According to BLYP, ilmenite FeTiO3 (space group R-3) has a lattice constant a of 5.128 angstrom and a cell parameter along the c axis of 14.277 angstrom. As measured, it has a = 5.09, c = 14.06 Å (E2_2).
According to PBE+D3, PbO-type FeTe has a net magnetization of 0.99 μB/atom.
At the B3LYP level, CoP3 (space group Im-3) shows a ΔE$_f$ of -0.38 eV atom⁻¹. In experiments on CoP3 (Im-3), the formation enthalpy is -48.9 kcal/mol (298 K).
At the HSE06 level, CuSr$_2$O$_2$Cl$_2$ (space group I4/mmm) (on the r2SCAN+U structure) (remark: on the structure from r²SCAN+U, of the electrons alone, at long wavelengths) shows a refractive index n of 1.93 and a birefringence δ of 0.142.
According to PET-OMat (a learned potential that was trained on PBE), at its own relaxed structure and not DFT's, Ca(OH)2 (space group P-3m1) has a ΔE$_f$ of -1.89 eV atom⁻¹. Measurements on Ca(OH)2 (P-3m1) find a formation enthalpy of -2.044 eV/atom (298.15 K, assessed experimental reference value).
At the LAK level, AlB2-type ZrB$_2$ shows a bulk modulus B$_0$ of 241 GPa. Measurements on it find a bulk modulus of 215 GPa (AlB2 type).
At the r2SCAN+rVV10 level, calcium gallium oxide (CaGa$_2$O$_4$) (space group Pna2$_1$) shows a lattice constant a of 10.311 angstrom, a b-axis length of 7.665 angstrom and a cell parameter along the c axis of 9.089 angstrom. Experimentally, it has a = 10.189, b = 7.725, c = 9.032 Å (diffraction, on the paper's own axes).
According to revPBE+D3, SrLiBO$_3$ (space group P2$_1$/c) has a volume per atom of 11.7 Å³ per atom. In experiments on it, the volume is 11.64 Å³/atom (diffraction).
At the BEEF-vdW level, VMoO5 (space group P4/n) shows a computed band gap E$_g$ of 0.95 eV. When VMoO5 (P4/n) is measured, the band gap is 1.6 eV (photoacoustic spectroscopy).
According to HLE17, cesium copper iodide (Cs$_3$Cu$_2$I$_5$) (space group Pnma) (on the r2SCAN+rVV10 structure) has a computed minimum direct energy gap of 3.70 eV. Measurements on Cs3Cu2I5 (Pnma) find a band gap of 3.8 eV (single crystal).
According to SCAN, potassium copper sulfide (KCu$_3$S$_2$) (space group C2/m) has a lattice constant a of 14.441 angstrom, a b-axis length of 3.849 angstrom, a cell parameter along the c axis of 8.211 angstrom and an angle β between lattice vectors a and c of 112.96 degrees. In experiments on it, a = 14.773, b = 3.946, c = 8.182 Å (single crystal, X-ray diffraction, on the paper's own axes).
According to r2SCAN+D3, gadolinium manganese oxide (GdMnO$_3$) (space group Pnma) has a longitudinal velocity of sound of 5.79 km s⁻¹, a transverse elastic wave velocity of 3.01 km s⁻¹ and a T$_D$ of 440 K. Experiment gives it a Debye temperature of 474 K (calorimetric, approximate, from low-temperature specific heat).
At the rev-vdW-DF2 level, langasite-type TaGa$_3$Ca$_3$Si$_2$O$_{14}$ shows a computed minimum direct energy gap of 4.08 eV.
According to B3LYP, C15 Pt$_2$La has a ΔE$_f$ of -1.24 eV atom⁻¹.
At the PBEsol level, α-CuN$_3$ (remark: of the electrons alone, at long wavelengths) shows a refractive index n of 2.34 and a birefringence δ of 1.12.
At the r2SCAN+D3 level, pyrite-type OsS$_2$ shows a ΔE$_f$ of -0.55 eV atom⁻¹. Experiment gives it a formation enthalpy of -35 kcal/mol, or -0.506 eV/atom (298 K).
At the B3LYP level, LiH (space group Fm-3m) (on the r2SCAN structure) shows a computed minimum direct energy gap of 4.75 eV.
At the BLYP level, orthorhombic CoP shows a ΔE$_f$ of -0.39 eV atom⁻¹. In experiments on it, the formation enthalpy is -35 kcal/mol (298 K).
At the SCAN level, AuCd-type PtMo shows a volume per atom of 14.8 Å³ per atom.
According to r2SCANh, Na2CdGe2Se6 (space group Cc) has a lattice constant a of 7.655 angstrom, a b-axis length of 13.275 angstrom, a cell parameter along the c axis of 12.202 angstrom and an angle β between lattice vectors a and c of 98.63 degrees.
At the r2SCAN level, cesium mercury sulfide (Cs$_2$Hg$_6$S$_7$) (space group P4$_2$nm) shows a lattice constant a of 14.163 angstrom and a cell parameter along the c axis of 4.218 angstrom. Experiment gives it a = 14.063, c = 4.189 Å (tetragonal, 215 K).
At the PBEsol level, CsGeI$_3$ (space group R3m) shows a volume per atom of 40.8 Å³ per atom. In experiments on CsGeI3 (R3m), the volume is 42.79 Å³/atom (293 K, diffraction).
At the r2SCANh level, zinc-blende ZnSe shows a maximum phonon frequency at Γ with the non-analytical term correction of 252 cm-1 and a wavenumber of the LO mode at the zone centre of 252 cm-1. In the lab, it shows a zone-centre LO phonon of 253 cm⁻¹ (zincblende, 300 K).
According to HISS, aluminum antimonide (AlSb) (space group F$\bar{4}$3m) (on the r2SCAN+rVV10 structure) has a computed band gap E$_g$ of 1.97 eV. Experiment gives AlSb (F-43m) a band gap of 1.58 eV (zincblende, 300 K).
According to PBE, BeAl2O4 (space group Pnma) has a static dielectric constant ε$_0$ of 9.6. When it is measured, the static permittivity is 8.93 (chrysoberyl).
According to PBEsol, chalcopyrite SnCdP$_2$ (on the r2SCAN+rVV10 structure) (remark: on the structure from r²SCAN+rVV10, of the electrons alone, at long wavelengths) has a refractive index n of 3.63 and a birefringence δ of 0.0876. Experiment gives it a refractive index of 3.1 (chalcopyrite, at 1600 nm).
According to PBE, rock-salt AgBr (space group Fm$\bar{3}$m) (remark: of the electrons alone, at long wavelengths) has a refractive index n of 2.43 and a birefringence δ of 0.000. As measured, it has a refractive index of 2.253 (at 589.3 nm).
At the PBE level, cesium magnesium tin selenide (Cs$_2$MgSn$_3$Se$_8$) (space group P2$_1$2$_1$2$_1$) shows a lattice constant a of 8.083 angstrom, a b-axis length of 13.764 angstrom and a cell parameter along the c axis of 18.862 angstrom. In the lab, it shows a = 7.905, b = 12.766, c = 18.474 Å (293 K, diffraction, on the paper's own axes).
At the rVV10 level, erbium chloride (ErCl$_3$) (space group C2/m) shows a ΔE$_f$ of -2.48 eV atom⁻¹. Experiment gives it a formation enthalpy of -998.7 kJ/mol (298 K).
At the PBEsol level, NiO (space group Fm-3m) shows a static dielectric constant ε$_0$ of 31.7. In the lab, it shows a static permittivity of 11.75 (298 K).
According to B3LYP, FeOCl (space group Pmmn) (on the r2SCAN+U+rVV10 structure) (remark: it relaxed far from the starting structure) has a computed minimum direct energy gap of 2.90 eV.
At the rVV10 level, Mn$_2$SiO$_4$ (space group Pnma) shows a stiffness matrix element C33 of 78.0 GPa, a stiffness matrix element C44 of 25.4 GPa and a stiffness matrix element C66 of 31.3 GPa.